Ce2SeF4 (R-3m): calculated and measured properties

Lattice constant a. Calculations give 4.092 Å with GGA-PBEsol. In the lab it is 4.144 Å (X-ray diffraction).

Lattice constant c. Calculations give 22.73 Å with GGA-PBEsol. Experiment gives 23.09 Å (X-ray diffraction).